DFT results

- strontium copper tungstate in I4/m: DFT (PBE) largest on-site spin moment 0.585 Bohr magnetons [lab value: ordered moment 0.57 μB (for Cu, at 3 K, by neutron diffraction, on a powder)]
- Cd3SeTe2 in Imm2, (010) surface, 6.7 Å film: HSE06@PBE calculated minimum direct band gap 2.186 eV
- monoclinic sodium hydroxide, (010) facet, t_film = 11.8 Å: PBE+D3 IP 3.97 eV
- NbWTe4 in P-6m2, V_Te^0 center (next to 3 Nb), 24-atom supercell: rev-vdW-DF2 average outward displacement of the defect's nearest neighbors 0.255 Å, largest host-atom relaxation distance 0.433 Å
- α-quartz germania in P3221: DFT (PBE) calculated VBM–CBM gap 3.10 eV [lab value: band gap 6.6 eV (hexagonal, quartz type)]
- zirconium titanate in P2/c: HSE06 hybrid DFT calculated VBM–CBM gap 4.42 eV [lab value: ZrTiO4 (alloy, Pbcn): band gap 3.65 eV (diffuse reflectance at room temperature)]
- GeSi3O8 in P2/m, neutral Ge vacancy, 72-atom cell, from the pure elements: BLYP (remark: doubtful: it includes the strain energy of another functional's geometry) energy of formation 9.43 eV
- Ge2TeSe, two-dimensional (2D) nanosheet: DFT (PBE) mean NN distance 2.612 Å, vertical distance between the top and bottom atoms 3.135 Å, lattice parameter a 5.982 Å, cell length b 6.010 Å, Se–neighbour distance averaged over the 3 closest atoms 2.605 Å, Te–neighbour distance averaged over the 3 closest atoms 2.864 Å
- Mo4S7Se in Pm, Bi substituting for Mo (site 3 of 4), 1 in 8: MACE-MPA-0+D3(BJ) (machine-learned potential) substitution energy E_sub 5.98 eV
- SiGe in Pmma, (001) facet, hydrogen-terminated film, 22.2 Å thick: DFT-LDA IP 4.62 eV
- CsAlBr4 in Pnma, (001) surface, 15.4 Å film: WC surface energy γ 0.05 J/m2
- Ge4S2SeTe in Pm, two-dimensional (2D) nanosheet, 1-layer slab: DFT-LDA conduction band minimum below the vacuum level 3.64 eV
- Pb4SnS2Se3 in R-3m, (11-20) facet, t_film = 4.3 Å: SevenNet-0 (machine-learned potential) surface energy γ 0.14 J/m2
- β-tin(IV) nitride: r2SCAN meta-GGA calculated width of the largest electronic gap close to EF 0.530 eV, calculated energy separation between the highest filled and lowest empty states 0.530 eV [lab value: Sn3N4 (Fd-3m): band gap 1.6 eV (powder, soft X-ray absorption and emission spectroscopy)]
- lithium osmate in R-3c, (11-20) facet, t_film = 10.2 Å: DFT (PBE) DOS within ~0.2 eV of EF 0.446 states/eV per atom
- InGa2Al2N5 in Cm: HSE06@PBE calculated VBM–CBM gap 2.86 eV
- Y2PtZn in P4/mmm, In substituting for Zn, 1 in 8: DFT (PBE) substitution energy E_sub -0.17 eV
- B2NP in P3m1, (11-20) surface, 8.6 Å film: r2SCAN meta-GGA (remark: doubtful: it includes the strain energy of another functional's geometry) surface energy γ -0.12 J/m2
- MgZnTe2 in P3m1: HSE06@PBE calculated minimum direct band gap 2.177 eV
- HfSn3S8 in P-3m1, two-dimensional (2D) nanosheet, 2-layer stack: r²SCAN+D3(BJ) conduction band minimum below the vacuum level 5.81 eV
- B1 lithium bromide, (001) facet, t_film = 10.8 Å: DFT (PBEsol) mean NN distance 2.618 Å, separation of the film's two opposite outermost atomic planes 8.263 Å, minimum interatomic distance 2.568 Å
- W3S5Se in Cm, two-dimensional (2D) nanosheet, 1-layer slab: r²SCAN+D3(BJ) (remark: doubtful) conduction band minimum below the vacuum level 3.72 eV
- AlB3N4 in P3m1, (11-20) surface, 6.8 Å film: LAK calculated minimum direct band gap 2.649 eV
- TaNbC2 in R-3m, (10-10) facet, t_film = 5.5 Å: vdW-DF-cx DOS within ~0.2 eV of EF 0.376 states/eV per atom
- Cu2SnS3 in Cc, (010) surface, 17.2 Å film: DFT (PBE) IP 4.87 eV [lab value: Cu2SnS3 (Cc): ionisation energy 5.18 eV (powder, photoemission yield spectroscopy)]
- Cu2ZnSnS4 in I-4, In substituting for Sn, 1 in 4: DFT (PBEsol) calculated energy separation between the highest filled and lowest empty states 0.000 eV
- GeSiN2O in Cm, V_Ge^0 center, 30-atom supercell: DFT (PBE) average outward displacement of the defect's nearest neighbors -0.003 Å, largest host-atom relaxation distance 0.287 Å
- KYOS in Pmm2, V_O^0 center, 32-atom supercell, referenced to the pure elements: DFT (PBEsol) energy of formation 6.08 eV
- Ga6PAs3Sb2 in P1, neutral Ga-on-As antisite (site 3 of 3), 24-atom cell, from the pure elements: PBEsol+D3(BJ) (remark: doubtful) energy of formation 1.25 eV
- defect pyrochlore sodium antimonate, V_Sb^0 center, 40-atom supercell: RPBE total spin moment ms of the cell 5 Bohr magnetons, largest on-site spin moment 0.721 Bohr magnetons
- AgCuAl2O4 in P-6m2, (11-20) facet, t_film = 5.8 Å: DFT (PBE) conduction band minimum below the vacuum level 3.65 eV
- Si3C2Sn in P3m1: DFT (PBEsol) (remark: doubtful: it includes the strain energy of another functional's geometry) E_form 0.53 eV atom⁻¹